{"formula": "plumbous bromide", "case": "two-dimensional structure", "xc": "HSE06@PBE", "calculated band gap [eV]": 3.65}
{"formula": "In2TeSe", "case": "sheet, two layers, parallel, Se over Te", "xc": "r²SCAN", "remark": "doubtful", "VBM depth below vacuum [eV]": 5.25}
{"formula": "Sb2Se2Te", "case": "two-dimensional structure, parallel-stacked bilayer, Se on top of Te", "xc": "PET-MAD-S 1.6+D3(BJ) (machine-learned potential)", "interlayer binding energy Eb of the two sheets [J/m²]": 0.196}
{"formula": "Mg2LiAu", "sg": "Fm-3m", "case": "1 + 1 superlattice", "xc": "GGA-PBE", "density of states within about 0.4 eV of the Fermi energy [states/eV per atom]": 0.330}
{"formula": "MgCdZn2S3Te", "sg": "Pmm2, No. 25", "case": "1/1 SL", "xc": "GGA-PBE", "electron band mass [m₀]": 0.14}
{"formula": "SbGaSe2S", "case": "two-dimensional structure, 180°-twisted bilayer, Se-on-Sb stacking", "xc": "PET-MAD-S 1.6+D3(BJ) (machine-learned potential)", "interlayer binding energy Eb of the two sheets [J/m²]": 0.375}
{"formula": "SnSSe", "case": "two-dimensional structure, 180°-twisted bilayer, Se-on-Sn stacking", "xc": "revPBE+D3", "remark": "doubtful", "electron affinity (EA) [eV]": 5.93}
{"formula": "Ir4Pd3Au3", "sg": "Pmmn, No. 59", "case": "2/2 SL", "xc": "MACE-MPA-0 (machine-learned potential)", "G_VRH [GPa]": 64.36, "Hill-averaged Young's modulus [GPa]": 174.2}
{"formula": "VW", "sg": "Pm-3m, No. 221", "case": "1/1 SL", "xc": "GGA-PBEsol", "density of states within about 0.4 eV of the Fermi energy [states/eV per atom]": 0.751}
{"formula": "Cu2ScAlO4", "sg": "P-6m2", "case": "2 + 2 superlattice", "xc": "GGA-PBEsol", "atomic volume [Å3/atom]": 11.2}
{"formula": "InGaTe2", "case": "two-dimensional structure", "xc": "HSEsol", "calculated band gap [eV]": 2.04}
{"formula": "Zr2TaNbC2N2", "sg": "Pm", "case": "1 + 1 superlattice", "xc": "GGA-PBEsol", "formation energy from the elements [eV per atom]": -1.24}
{"formula": "ZnCdC2O6", "sg": "R32", "case": "2 + 2 superlattice", "xc": "GGA-PBE", "harmonic average of the effective mass of holes over crystal directions [m₀]": 2.086}
{"formula": "BaPbTi2O6", "sg": "Pmm2, No. 25", "case": "1/1 SL", "xc": "PET-OMat-S (machine-learned potential)", "atomic volume [Å3/atom]": 13.3}
{"formula": "FePdPt2", "sg": "P4/mmm, No. 123", "xc": "DFT-LDA", "density of states within about 0.4 eV of the Fermi energy [states/eV per atom]": 1.186, "spin polarization near the Fermi level [%]": -42.09, "maximum atom-resolved spin moment [μ_B]": 3.075}
{"formula": "WSeTe", "case": "sheet, two layers, parallel, Se over a hollow", "xc": "DFT-LDA", "remark": "doubtful", "VBM depth below vacuum [eV]": 4.12}
{"formula": "Pb2Sn2S2TeSe", "sg": "Pc, No. 7", "case": "2/2 SL", "xc": "optB88-vdW", "formation energy from the elements [eV per atom]": -0.54}
{"formula": "rutile titanium(IV) oxide", "xc": "RPBE", "second-order elastic constant C44 [GPa]": 110.5, "Poisson's ratio (Voigt–Reuss–Hill average)": 0.264, "polycrystalline longitudinal elastic wave velocity vl [km/s]": 9.036, "polycrystalline transverse sound velocity [km/s]": 5.116, "Debye temperature from elastic constants [K]": 763.0, "experiment": "C44 = 124 GPa, Poisson's ratio = 0.28 (rutile), longitudinal speed of sound = 9.26 km/s (Voigt-Reuss-Hill average of measured elastic constants), transverse speed of sound = 5.15 km/s (rutile, polycrystal), Debye temperature = 760 K (rutile)"}
{"formula": "TaWCN", "sg": "P3m1, No. 156", "case": "1/1 SL", "xc": "PET-OMat-S (machine-learned potential)", "G_VRH [GPa]": 63.80, "Hill-averaged Young's modulus [GPa]": 175.5, "second-order elastic constant C11 [GPa]": 277.6, "second-order elastic constant C12 [GPa]": 174.0, "second-order elastic constant C13 [GPa]": 206.4, "second-order elastic constant C33 [GPa]": 476.1}
{"formula": "NaAgTe", "sg": "P4/nmm, No. 129", "xc": "GGA-PBE", "atomic volume [Å3/atom]": 26.1}
{"formula": "gallium(III) antimonide", "xc": "AM05", "bulk modulus [GPa]": 50, "experiment": "bulk modulus = 56.3 GPa (zincblende)"}
{"formula": "AlGaAsSb", "sg": "Pm", "case": "1 + 1 superlattice", "xc": "DFT-LDA", "average distance d_avg from Al to the 4 nearest atoms [Å]": 2.548, "average distance d_avg from Ga to the 4 nearest atoms [Å]": 2.539}
{"formula": "TaNb3Bi2P2", "sg": "Pmm2, No. 25", "xc": "GGA-PBEsol", "atomic volume [Å3/atom]": 19.0}
{"formula": "HfTiZr2N4", "sg": "Pmm2, No. 25", "case": "2/2 SL", "xc": "GGA-PBEsol", "formation energy from the elements [eV per atom]": -1.88}
{"formula": "CoCuAlAs", "sg": "Pmn2_1, No. 31", "xc": "GGA-PBE", "atomic volume [Å3/atom]": 14.0}
{"formula": "NbMo3", "sg": "R-3m, No. 166", "xc": "r²SCAN", "formation energy from the elements [eV per atom]": -0.08}
{"formula": "zirconium chloride", "sg": "P2/c, No. 13", "xc": "HSE", "calculated band gap [eV]": 4.85}
{"formula": "Ti2TaNbCu4", "sg": "P4/mmm, No. 123", "xc": "r²SCAN", "formation energy from the elements [eV per atom]": 0.08}
{"formula": "Cs2Na2TeS", "sg": "P4mm, No. 99", "case": "1/1 SL", "xc": "GGA-PBE", "static relative permittivity": 10.8}
{"formula": "HfTiNb2C2N2", "sg": "P3m1, No. 156", "case": "2/2 SL", "xc": "PET-OMAD-S (machine-learned potential)", "formation energy from the elements [eV per atom]": -1.17}
{"formula": "Ru2ZnSn", "sg": "P4/mmm", "xc": "PET-OMat-S (machine-learned potential)", "G_VRH [GPa]": 74.02, "Hill-averaged Young's modulus [GPa]": 194.4, "second-order elastic constant C11 [GPa]": 250.4, "second-order elastic constant C12 [GPa]": 135.7, "second-order elastic constant C13 [GPa]": 129.8, "second-order elastic constant C33 [GPa]": 267.2}
{"formula": "AlInB2N4", "sg": "P3m1, No. 156", "case": "1/1 SL", "xc": "WC", "electron band mass [m₀]": 0.49}